According to PBE, beta-quartz GeO<sub>2</sub> (at 8 GPa) has a conduction-band effective mass of 0.42 mₑ.

According to PBE, a 2D sheet of Ca<sub>2</sub>SnSe<sub>6</sub>O has a mean nearest-neighbour distance of 2.460 Å, a vertical distance between the top and bottom atoms of 4.123 Å, an a-axis lattice constant of 7.435 Å and an avg. 1NN shell distance (Ca site) of 2.844 Å.

At the HSEsol level, Bi<sub>2</sub>ScAlO<sub>6</sub> [P4/mmm] shows a computed direct band gap of 2.146 eV.

At the PBE level, marcasite-type RuSb<sub>2</sub> (-2.4% biaxial strain in the (001) plane) shows an a-axis lattice constant of 5.874 Å, a unit-cell edge length b of 6.581 Å, a lattice constant c of 3.272 Å, a ρ<sub>calc</sub> of 9.047 g/cm3, a mean nearest-neighbour distance of 2.592 Å and a d<sub>min</sub>(Ru–first shell) of 2.592 Å. As measured, RuSb2 (Pnnm) has a = 5.951, b = 6.674, c = 3.179 Å (diffraction, on the paper's own axes). As measured, unstrained RuSb2 (loellingite, Pnnm) has a density of 9.063 g/cm³ (298 K).

According to PBEsol, Hf2TiVO8 [C2/m] has a d<sub>min</sub>(O–first shell) of 1.904 Å and a maximum distance from O to its first-shell neighbors of 2.076 Å.

At the GW (G₀W₀@PBE) level, InAlPAs [P3m1] (+1.5% uniaxial strain along [11-20]) shows a computed bandgap of 1.03 eV.

According to PET-OMat-S+D3(BJ) (machine-learned potential), TiGeC<sub>2</sub> [P6<sub>3</sub>mc] (+0.8% biaxial strain in the (0001) plane) (remark: without LO-TO splitting) has a highest phonon wavenumber at q = 0 (without LO–TO splitting) of 739 cm^-1.

According to PBE, tetragonal BaFe<sub>2</sub>As<sub>2</sub> (remark: doubtful) has an enthalpy of formation of -0.53 eV atom⁻¹.

According to PBE, SnSiO<sub>4</sub> [Cmmm] (-0.5% uniaxial strain along [100]) has a maximum distance from Si to its first-shell neighbors of 1.884 Å and an average Poisson strain of 0.107 %.

According to GFN1-xTB (tight binding), GaB<sub>4</sub>N<sub>5</sub> [R3m] (-1% biaxial strain in the (10-10) plane) has a conduction-band effective mass of 3.31 mₑ.

According to PBEsol, Sc4N3F3 [C2] (+1% uniaxial strain along [100]) has an a-axis lattice constant of 10.24 Å, a unit-cell edge length b of 5.053 Å, a lattice constant c of 5.652 Å, a ρ<sub>calc</sub> of 3.654 g/cm3, a mean nearest-neighbour distance of 2.072 Å and a d<sub>min</sub>(N–first shell) of 2.034 Å.

At the PBEsol level, Cd2Zn3S5 [R3m] (+1.2% biaxial strain in the (0001) plane) shows a hole conductivity effective mass (directional harmonic mean) of 0.392 mₑ, an E<sub>strained</sub> − E<sub>unstrained</sub> of 2.027 meV per atom and a mean in-plane stress (negative in compression) of 1.397 GPa.

According to PBEsol, CaGaN [P4/nmm] (-1.6% biaxial strain in the (001) plane) has a perpendicular strain ε<sub>⊥</sub> along the (001) normal of 0.627 %.

At the r²SCANh level, NaCsTe [P4/nmm] shows a computed direct band gap of 2.350 eV.

At the PBEsol level, TaNb3AsP3 [Pmm2] (+0.75% uniaxial strain along [100]) shows a maximum distance from Ta to its first-shell neighbors of 2.543 Å and an average Poisson strain of -0.235 %.

At the AM05 level, VTaCSi [R3m] (+2.4% biaxial strain in the (0001) plane) shows an electronic DOS in a window of about ±0.2 eV centered on the Fermi energy of 0.824 states/eV per atom, a Fermi-surface average of v<sub>F</sub> of 3.698 10⁵ m/s, an E<sub>strained</sub> − E<sub>unstrained</sub> of 10.91 meV per atom and a mean in-plane stress (negative in compression) of 5.703 GPa.